Simulation summary

vdW-DF gives orthorhombic TaScSr2O6 (Amm2) (shear strain of +3.6% between the [001] and [100] directions) (remark: doubtful: the cell may not be fully relaxed) a theoretical E_g of 1.45 eV.
HSE06@PBE predicts that orthorhombic LiNa5S6 (Amm2) (at 2 GPa) has a theoretical E_g of 1.72 eV.
DFT-LDA predicts that orthorhombic Mo5Nb (Cmmm) (+2% equibiaxial strain in (001), other strain components zero) has a theoretical E_g of 0.00 eV.
r2SCAN meta-GGA predicts that monoclinic PtNbTe4 (P2/m) has a theoretical E_g of 0.00 eV.
AM05 predicts that hexagonal In9Co2K (P6/mmm) (+3% equibiaxial strain in (10-10), other strain components zero) has a theoretical E_g of 0.00 eV.
DFT (PBE) gives trigonal ordered Ga0.5In0.5N (P3m1) a theoretical E_g of 0.16 eV. Experiment gives Ga0.5In0.5N (alloy, wurtzite, P63mc) a band gap of 1.75 eV (film, 295 K, optical absorption).
AM05 gives tetragonal Ag3Co3Fe2 (P4mm) a theoretical E_g of 0.00 eV.
HSE06@PBE gives cubic BiBa2SbO6 (Fm-3m) a theoretical E_g of 2.70 eV.
r²SCAN0 gives rutile TiO2 (P42/mnm) (ε_biax = +1.2% in the (100) plane) a theoretical E_g of 4.38 eV. In experiments on unstrained TiO2 (rutile, P42/mnm), the band gap is 3.05 eV (298 K).
PBE0@PBE predicts that CuPt-ordered Ga0.5Al0.5As (R3m) has a theoretical E_g of 1.96 eV.
GW (G0W0 from PBE) predicts that trigonal Al2InN3 (P3m1) (lattice fixed to that of InGa2N3) has a theoretical E_g of 2.09 eV.
DFT (PBE) predicts that TaZrTi2Si4 (Pmmm) has a theoretical E_g of 0.00 eV.
RPBE predicts that trigonal Ga2BAs3 (P3m1) (at 1.5 GPa) has a theoretical E_g of 0.17 eV.
HSE06 hybrid DFT gives hexagonal ordered W0.5Mo0.5SSe (P-6m2) (ε_biax = -1.5% in the (0001) plane) a theoretical E_g of 1.17 eV. In experiments on W0.5Mo0.5SSe (alloy, P63/mmc), the optical gap is 1.74 eV (nanostructure, UV-Vis absorbance).
r2SCAN meta-GGA gives monoclinic Nb2TaN3 (Cm) a theoretical E_g of 0.59 eV.
r²SCAN+D3(BJ) predicts that trigonal SnSe2 (P-3m1) (lattice fixed to that of PtSe2) (remark: doubtful: it relaxed to a cell whose proportions differ from the given one's by over 8%) has a theoretical E_g of 0.00 eV. As measured, unstrained SnSe2 (phase not stated) has a band gap of 1.0 eV (indirect, bulk).
DFT (PBE) predicts that monoclinic ordered SnCd2Se1.5Te1.5 (Cm) has a theoretical E_g of 0.00 eV.
rev-vdW-DF2 gives ThRu2Ge2 (I4/mmm) a theoretical E_g of 0.00 eV.
HSE06 hybrid DFT gives trigonal ordered Ga0.5Al0.5As0.5Sb0.5 (P3m1) (ε_biax = -1% in the (0001) plane) a theoretical E_g of 1.19 eV.
revTPSS gives tetragonal Ni2SrGe2 (I4/mmm) a theoretical E_g of 0.00 eV. Experimentally, it has a band gap of 0 eV (ThCr2Si2 type, a metal, no gap).
r²SCAN+D3(BJ)-ATM gives ScGaO3 (R3c) a theoretical E_g of 4.74 eV.
PBE+D3 predicts that monoclinic SnGeSiO6 (P2) has a theoretical E_g of 2.96 eV.
DFT (PBEsol) predicts that trigonal ZrWS3Se (P3m1) has a theoretical E_g of 0.00 eV.
HSE06@PBE gives orthorhombic BeBrCl (Pbam) a theoretical E_g of 6.87 eV.